First-principles data

tetragonal HfBa2GeO6 in No. 123; DFT (PBEsol); volume per atom: 13.2 Å³ per atom
tetragonal bilayer Ruddlesden–Popper Ni2La3O7; r2SCAN+rVV10; volume per atom: 12.3 Å³ per atom [experiment: Ni2La3O7 (Cmcm): volume 12.56 Å³/atom (diffraction)]
C5H4N2O2 in P21/m; r2SCAN+D3(BJ); volume per atom: 9.5 Å³ per atom [experiment: volume 10.17 Å³/atom (293 K, diffraction)]
ScCuAlSn in Pmmm; SevenNet-l3i5 (machine-learned potential); formation energy from the elements: -0.34 eV atom⁻¹
hexagonal ScTe in No. 194, (10-10) plane strained biaxially by +0.75%; rSCAN; computed E_gap: 0.00 eV
tetragonal Au7Co in No. 139; vdW-DF2 (remark: not the ground state); near-Fermi-level density of states (DOS, window half-width ≈ 0.2 eV): 0.567 states/eV per atom; near-EF spin polarization: -49.39 %; largest atomic spin magnetic moment: 1.619 Bohr magnetons
rhombohedral BiAgSe2 in No. 160; PET-MAD-S 1.6 (machine-learned potential); volume per atom: 31.2 Å³ per atom [experiment: BiAgSe2 (R-3m): volume 24.77 Å³/atom (diffraction)]
tetragonal Ag3Cr in No. 139; r2SCAN meta-GGA; formation energy from the elements: 0.16 eV atom⁻¹
trigonal CdPb2Br6 in No. 162; rev-vdW-DF2; volume per atom: 33.6 Å³ per atom
trigonal In3Ag2Ni6Pd in No. 156; DFT (PBEsol); formation energy from the elements: 0.03 eV atom⁻¹
Ti6PdSn in R-3; BEEF-vdW; near-Fermi-level density of states (DOS, window half-width ≈ 0.4 eV): 1.290 states/eV per atom
orthorhombic CuMo in No. 51; TM; volume per atom: 13.5 Å³ per atom
rhombohedral Ir3Sc4 in No. 166, under uniaxial strain of +1% in the [11-20] direction, other dimensions fixed; HSE06 hybrid DFT; computed E_gap: 0.00 eV
tetragonal ordered Hg0.4Zn0.6Te in No. 119, (001) plane strained biaxially by +3%, remaining dimensions unchanged; DFT (PBEsol) (remark: doubtful: the gap is so narrow that the bands may be crossed or inverted); computed E_gap: 0.03 eV
tetragonal CeAsSb in No. 129; r2SCAN meta-GGA; stiffness matrix element C44: 32.18 GPa; largest normal-mode wavenumber at the simulation cell's Brillouin-zone center: 164.7 cm^-1; Poisson's ratio (Voigt–Reuss–Hill average): 0.258; polycrystalline longitudinal sound velocity: 4.239 km/s; isotropic aggregate VS: 2.421 km/s; Debye characteristic temperature from elastic data: 271.7 K
Ba2PtCuZn6 in Fm-3m; SevenNet-l3i5 (machine-learned potential); formation energy from the elements: -0.21 eV atom⁻¹